Simulation summary

PbB4O7 [Pmn2_1, No. 31]; r²SCAN0; lattice constant a 10.800 Å; lattice constant b 4.434 Å; lattice constant c 4.222 Å; vs experiment: a = 10.86, b = 4.463, c = 4.251 Å (293 K, diffraction, on the paper's own axes)
ordoñezite (ZnSb2O6); LDA; lattice constant a 4.641 Å; lattice constant c 9.260 Å; vs experiment: a = 4.66, c = 9.24 Å (tetragonal)
Cu4O3 [I41/amd]; PBE0; lattice constant a 5.837 Å; lattice constant c 9.865 Å; vs experiment: a = 5.837, c = 9.932 Å (diffraction)
Pb2RbBr5 [I4/mcm, No. 140]; revPBE; lattice constant a 8.783 Å; lattice constant c 16.246 Å; vs experiment: a = 8.43, c = 14.5 Å (K3_4)
Dy4GaSbS9 [Aea2]; PBE; lattice constant a 13.539 Å; lattice constant b 13.876 Å; lattice constant c 14.196 Å; vs experiment: a = 13.476, b = 13.81, c = 14.011 Å (293 K, diffraction, on the paper's own axes)
Pb2Pd [I4/mcm, No. 140]; revPBE; lattice constant a 7.076 Å; lattice constant c 5.991 Å; vs experiment: a = 6.849, c = 5.833 Å (CuAl2 type, X-ray diffraction)
AuLa [Pnma, No. 62]; MS2; lattice constant a 7.587 Å; lattice constant b 4.814 Å; lattice constant c 5.861 Å; vs experiment: a = 7.605 Å (single crystal, 295 K, single-crystal X-ray diffraction, on the paper's own axes)
Magnéli phase V5O9 [P-1, No. 2]; r²SCAN0; lattice constant a 5.478 Å; lattice constant b 6.908 Å; lattice constant c 8.387 Å; cell angle α 70.83 degrees; cell angle β 74.58 degrees; cell angle γ 72.23 degrees; vs experiment: a = 5.47 Å (four-circle X-ray diffraction, on the paper's own axes)
B2 AlRh [Pm-3m, No. 221]; r²SCAN+rVV10; lattice constant a 2.971 Å; vs experiment: a = 2.98 Å (CsCl type)
Heusler AlTiCo2; vdW-DF2; lattice constant a 5.924 Å; vs experiment: a = 5.847 Å
rocksalt EuS; PBEsol; lattice constant a 5.717 Å; vs experiment: a = 5.968 Å (cubic, 298.15 K)
rocksalt RbF; HSEsol; lattice constant a 5.588 Å; vs experiment: a = 5.64 Å (298 K)